Computed values

## Sr3GeO5 (P-43m, #215), P = 20 GPa
TPSSh results
theoretical bandgap: 3.79 eV

## cubic perovskite strontium metasilicate, [110] axis strained uniaxially by -1.6%
PET-MAD-S 1.6 (machine-learned potential) results
strain energy per atom: 3.331 meV/atom
uniaxial normal stress (compression negative): -6.859 GPa

## trithorium tetranitride (Th3N4) (R-3m, #166)
B1WC results
theoretical bandgap: 2.41 eV
measured: band gap = 1.7 eV

## Zn5MgO6 (P-3m1, #164), [0001] axis strained uniaxially by +0.5%
PBEsol results
lowest optical phonon frequency at Γ (imaginary shown as negative): 64.96 1/cm

## Cd3Ga2 (P-3m1)
PBEsol results
E_form: 0.12 eV per atom

## ordered In0.5Al0.25Ga0.25As0.5Sb0.5 (Pm, #6), keeping the In2AlGaP2Sb2 lattice
PBEsol results
remark: without LO-TO splitting
highest phonon wavenumber at q = 0 (without LO–TO splitting): 348 1/cm

## TlLi2AsO4 (I-42m, #121)
MACE-MPA-0 (machine-learned potential) results
compression modulus: 53 GPa

## AuCaP (P6_3/mmc, #194)
r2SCAN results
cell length a: 4.262 Å
unit cell dimension c: 7.931 Å
D_calc: 7.135 g/cm³
average nearest-neighbor distance: 2.694 Å
mean bond length at the Au site for 3-fold coordination: 2.461 Å
measured: a = 4.245, c = 7.87 Å (diffraction)

## NiZn2Si (I-4m2), on the lattice of NiCu2Si
vdW-DF-cx results
net spin moment: 0.00 μB/atom

## NbSeS (Pm)
r2SCAN+D3(BJ) results
average DOS within approximately ±0.4 eV of the Fermi level: 0.659 states/eV per atom
Γ-point frequency of the computational cell's topmost phonon branch: 357.3 1/cm

## ordered Ta0.5Nb0.5VN2 (Pmm2, #25)
r2SCAN results
cell length a: 2.863 Å
b: 5.525 Å
unit cell dimension c: 4.927 Å
D_calc: 9.201 g/cm³
average nearest-neighbor distance: 2.129 Å

## ScCo2BSi (I4mm)
PBEsol+DMFT results
largest persistent d-electron local moment in the paramagnet: 0.077 Bohr magnetons
largest instantaneous d-shell magnetic moment: 1.388 Bohr magnetons
quasiparticle mass enhancement factor m*/mb: 1.173